PBE predicts that FeAl2F9 in No. 164 ((0001) in-plane biaxial strain of +2%) has a lattice parameter a of 5.395 angstrom, a unit-cell edge length c of 6.370 angstrom, a crystallographic density Dx of 2.904 g/cc, a mean nearest-neighbour (NN) spacing of 1.852 angstrom, a min. Fe–1NN distance of 1.963 angstrom and a largest Fe–ligand distance in the first coordination shell of 1.963 angstrom.
WC gives YScO3 in No. 140 (remark: doubtful: it includes the strain energy of another functional's geometry) a ΔE (vs. R-3c phase) of 96.26 meV atom⁻¹.
PBEsol predicts that NbCu in No. 221 has a volume of 15 Å³ per atom.
optB88-vdW gives NbMoN2 in No. 187 a N(E) within ~0.2 eV of EF of 0.475 states/eV per atom and an average Fermi velocity of 4.593 10⁵ m/s.
PBE+U predicts that Ag5CrSi2O8 in No. 5 has a lattice parameter a of 7.511 angstrom, a unit-cell edge length b of 8.837 angstrom, a unit-cell edge length c of 6.930 angstrom and an angle between the a and c axes of the conventional cell of 90.30 °.
PBEsol gives Fe6PtNi in No. 123 (-1.5% strain applied along the [110] axis) a N(E) within ~0.2 eV of EF of 1.016 states/eV per atom, a spin polarization ratio near the Fermi energy of -51.94 %, a largest local spin magnetic moment μ_spin of 2.661 Bohr magnetons, an E_strained − E_unstrained of 0.661 meV atom⁻¹ and a uniaxial stress (tension positive) of -0.880 GPa.
PBE predicts that Ca3SnS in No. 221 (lattice fixed to that of Ca3GeS) has a computed electronic band gap of 0.0 eV.
revPBE predicts that 2H-InAs has a K0 of 46 GPa. In the lab, InAs (zincblende, F-43m) shows a bulk modulus of 57.9 GPa.
PET-OMat-S (machine-learned potential) predicts that Hf2N in No. 136 ((110) in-plane biaxial strain of -1.2%) has an E_strained − E_unstrained of 5.475 meV atom⁻¹ and a half-trace of the in-plane stress tensor (compression negative) of -4.727 GPa.
PBE+D4 predicts that CsNaF2 in No. 166 has a volume of 20 Å³ per atom.
PBEsol predicts that In3GaN4 in No. 160 has a G_VRH of 57.86 GPa, a Young's modulus (Voigt–Reuss–Hill average) of 153.0 GPa, a C11 of 233.7 GPa, a C12 of 101.2 GPa, a C13 of 86.12 GPa and a C33 of 279.6 GPa.
PBE gives Ni3SnPbS2 in No. 166 a computed electronic band gap of 0.0 eV.
PBE gives GaAlCO in No. 186 an effective mass of electrons of 0.23 mₑ.
PBE gives MnPd3Ge2 in No. 62 a largest local spin magnetic moment μ_spin of 3.630 Bohr magnetons.
r²SCAN predicts that Ge3C in No. 10 has a min. optical phonon freq. at Γ (imag. as negative) of 62.37 cm^-1.
PBE0 gives GaSc3N4 in No. 65 a computed electronic band gap of 2.3 eV.
MACE-MPA-0 (machine-learned potential) predicts that IrPd2NiGe4 in No. 6 has a G_VRH of 48.17 GPa and a Young's modulus (Voigt–Reuss–Hill average) of 128.7 GPa.
MACE-MPA-0 (machine-learned potential) predicts that TaMoO4 in No. 14 (remark: doubtful: it relaxed to a cell whose proportions differ from the given one's by over 8%) has a G_VRH of 78.30 GPa, a Young's modulus (Voigt–Reuss–Hill average) of 209.9 GPa, a νH of 0.340, a polycrystalline longitudinal sound velocity of 6.533 km s⁻¹, a transverse elastic wave velocity in the polycrystal of 3.216 km s⁻¹ and a θD from elastic constants of 463.7 K.
GFN1-xTB (tight binding) predicts that Sn3Si5 in No. 156 has a K0 of 66 GPa.
PBE predicts that HfCoNiSi2 in No. 119 ((100) in-plane biaxial strain of +1.5%) has a N(E) within ~0.2 eV of EF of 0.554 states/eV per atom, a spin polarization ratio near the Fermi energy of 11.43 % and a largest local spin magnetic moment μ_spin of 0.538 Bohr magnetons.
PBE+D3(BJ) gives Mg2GeSiO6 in R3 (-3.6% biaxial strain in the (0001) plane, other dimensions held) a computed electronic band gap of 5.5 eV.
SevenNet-0 (machine-learned potential) gives HfZrO4 in No. 7 (-2.4% strain applied along the [001] axis) an E_strained − E_unstrained of 5.663 meV atom⁻¹ and a uniaxial stress (tension positive) of -6.597 GPa.
PBE predicts that Hf5Zr3Si8 in C2 has a lattice parameter a of 8.386 angstrom, a unit-cell edge length b of 9.883 angstrom, a unit-cell edge length c of 7.465 angstrom, a crystallographic density Dx of 8.336 g/cc, a mean nearest-neighbour (NN) spacing of 2.579 angstrom and an angle between the a and c axes of the conventional cell of 116.4 °.
r²SCAN gives KLaZr2Se6 in No. 123 a volume of 28 Å³ per atom.
PBE predicts that Y2ScInN4 in I4/mmm (+1% biaxial strain in the (110) plane) has a strain along the (110) plane normal of -0.519 %.
PBEsol predicts that Pt3PdSi4 in Pm (+1.5% uniaxial strain along [100]) has a lattice parameter a of 5.642 angstrom, a unit-cell edge length b of 3.551 angstrom, a unit-cell edge length c of 5.941 angstrom, a crystallographic density Dx of 11.22 g/cc, a mean nearest-neighbour (NN) spacing of 2.430 angstrom and a min. Pt–1NN distance of 2.423 angstrom.
PBE gives a sheet of Bi2S3 (on the lattice of Bi2Se3) an electron affinity χ of 5.7 eV.
r²SCAN predicts that rutile-type IrO2 has a lattice parameter a of 4.487 angstrom, a unit-cell edge length c of 3.162 angstrom, a crystallographic density Dx of 11.70 g/cc, a mean nearest-neighbour (NN) spacing of 1.958 angstrom, a min. Ir–1NN distance of 1.958 angstrom and a largest Ir–ligand distance in the first coordination shell of 1.994 angstrom. As measured, it has a = 4.49, c = 3.14 Å (rutile) and a density of 11.7 g/cm³.
PBE gives HfZrWMo3 in No. 160 a N(E) within ~0.2 eV of EF of 0.507 states/eV per atom.
r²SCAN predicts that Na2MnCl4 in No. 55 (antiferromagnetic order between adjacent (010) planes) has a total magnetic moment per atom of 0.0 μB per atom.
TPSS predicts that α-WP2 has a computed electronic band gap of 0.0 eV. When WP2 (Cmc21) is measured, the band gap is 0 eV (a metal, no gap).
PBE+D3 gives LuGa2AlO6 in No. 146 (R3 chemical order, 100% hetero-pairs) (remark: doubtful: it includes the strain energy of another functional's geometry) an energy relative to the R3 ordering with 46% unlike pairs of 1.287 meV atom⁻¹.